DFT results

formula; space group; system; theory; remark; result; lab value
WMoS3Se; -; free-standing 2D crystal, +2% uniaxial strain in its plane, at right angles to a shortest lattice vector, other dimensions held; DFT-PBEsol; -; lowest zone-center optical phonon frequency (negative if imaginary) 122.1 1/cm; -
MnBi2O6; #162; -; DFT-PBEsol; not the ground state; "elastic tensor component C13 120.2 GPa; elastic tensor component C33 180.3 GPa; elastic tensor component C44 93.53 GPa; maximum atom-resolved spin moment 2.523 Bohr magnetons; Voigt-Reuss-Hill Poisson ratio ν_VRH 0.338; vL (polycrystal) 5.296 km/s"; -
HgB2C8N8; #164; at 0.5 GPa; HSE06+D3; doubtful; hole conductivity effective mass (directional harmonic mean) 3.061 mₑ; -
alpha-cesium lead bromide; -; -; PET-MAD-S 1.6 (machine-learned potential); -; B0 20 GPa; CsPbBr3 (orthorhombic perovskite, Pnma): bulk modulus 17.5 GPa (300 K, high-pressure synchrotron powder XRD)
Ba2Ru4As3P; #38; -; DFT-PBEsol; -; enthalpy of formation -0.77 eV atom⁻¹; -
ZnIn2SnAs4; #121; -; SG4; -; mean atomic volume 26.5 Å³/atom; -
palladium metaarsenate (PdAs2O6); #162; -; DFT-PBEsol; -; density of states N(E) averaged over approximately EF ± 0.2 eV 0.439 states/eV per atom; -
Hf2Cr; #12; -; hybrid DFT (HSE06); -; density of states N(E) averaged over approximately EF ± 0.2 eV 0.503 states/eV per atom; -
ScPtCuSn; #216; -; HSE12s; -; "density of states N(E) averaged over approximately EF ± 0.2 eV 0.226 states/eV per atom; average Fermi velocity 6.069 10⁵ m/s"; -
Zr2Ag; #65; -; EAM (force field); -; mean atomic volume 21.4 Å³/atom; Zr2Ag (I4/mmm): volume 21.08 Å³/atom (diffraction)
WPt7; I4/mmm; -; hybrid DFT (HSE06); -; density of states N(E) averaged over approximately EF ± 0.2 eV 0.595 states/eV per atom; -
Ba2MnMoO6; #123; -; hybrid DFT (HSE06); -; net magnetization 0.43 Bohr magnetons per atom; -
MgRuAl; #38; -; DFT (r2SCAN); -; enthalpy of formation -0.33 eV atom⁻¹; -
NbPt2Al3; P4/mmm; -; PET-OMat-S (machine-learned potential); -; "G_VRH 46.01 GPa; Young's modulus (Voigt–Reuss–Hill average) 126.2 GPa; elastic tensor component C11 216.1 GPa; elastic tensor component C12 123.6 GPa; elastic tensor component C13 153.7 GPa; elastic tensor component C33 184.8 GPa"; -
Nb3B2; #127; +3% uniaxial strain along [110]; DFT (r2SCAN); -; "density of states N(E) averaged over approximately EF ± 0.2 eV 0.254 states/eV per atom; strain energy 13.43 meV/atom; uniaxial tensile stress (negative in compression) 11.22 GPa"; -
Ga3AlN2As2; #6; +2% biaxial strain in the (001) plane, other dimensions held; DFT-PBEsol; -; "density of states N(E) averaged over approximately EF ± 0.2 eV 0.040 states/eV per atom; strain energy 8.437 meV/atom; ⟨σ∥⟩ (tension positive) 4.111 GPa"; -
lithium oxide (Li2O); #62; -; DFT (LDA); -; calculated bandgap 5.78 eV; Li2O (Fm-3m): band gap 8.0 eV (single crystal)
CrMoN2; #123; at 3 GPa; DFT (LDA); -; "density of states N(E) averaged over approximately EF ± 0.2 eV 0.762 states/eV per atom; average Fermi velocity 3.787 10⁵ m/s; spin polarization around the Fermi energy 11.59 %; maximum atom-resolved spin moment 1.906 Bohr magnetons"; -
MgHfTiO5; #36; -; DFT (r2SCAN); -; hole conductivity effective mass (directional harmonic mean) 1.091 mₑ; -
Ba6HfZr3O14; #38; -; WC; -; calculated Eg^dir 3.109 eV; -
W2ReSSe5; #8; +3% biaxial strain in the (001) plane; r2SCAN+D3(BJ); -; "density of states N(E) averaged over approximately EF ± 0.2 eV 0.532 states/eV per atom; strain energy 19.31 meV/atom; ⟨σ∥⟩ (tension positive) 4.942 GPa"; -
BiNbO4; Cmc21; +1% uniaxial strain along [100]; DFT (r2SCAN); -; electron effective mass m* 0.89 mₑ; -
RbMnC3N3; #225; -; MN15-L; -; net magnetization 0.12 Bohr magnetons per atom; -
Co2FeNiS6; #146; +0.75% uniaxial strain along [0001]; DFT-PBEsol; -; mean atomic volume 13.6 Å³/atom; -
Cs4CrTe4; #121; -; hybrid DFT (HSE06); -; maximum atom-resolved spin moment 2.884 Bohr magnetons; -
NdPd2Sn2; I4/mmm; -; DFT-PBEsol; doubtful; "density of states N(E) averaged over approximately EF ± 0.2 eV 2.139 states/eV per atom; spin polarization around the Fermi energy 69.01 %"; -
BeZnHg3Te5; Pm; -1% biaxial strain in the (001) plane; GW (G₀W₀@r2SCAN); -; calculated bandgap 0.74 eV; -
Co2NiMoO6; R3; -; DFT-PBEsol; -; mean atomic volume 9.5 Å³/atom; -
Sr3MnO; Pm-3m; -; DFT (r2SCAN); -; "density 3.858 g/cc; average nearest-neighbor distance 2.836 Å; unit-cell edge length a 5.238 Å; average nearest-neighbor distance at the 12-coordinate Mn site 3.704 Å"; -
PbZnTe2; P4/mmm; -; DFT (r2SCAN); -; mean atomic volume 27.8 Å³/atom; -
Cs3VTe4; #217; -; PET-OMAD-S (machine-learned potential); without LO-TO splitting; highest phonon wavenumber at q = 0 (without LO–TO splitting) 307 1/cm; -
Pd2Li13; #2; -; DFT (r2SCAN); -; enthalpy of formation -0.14 eV atom⁻¹; -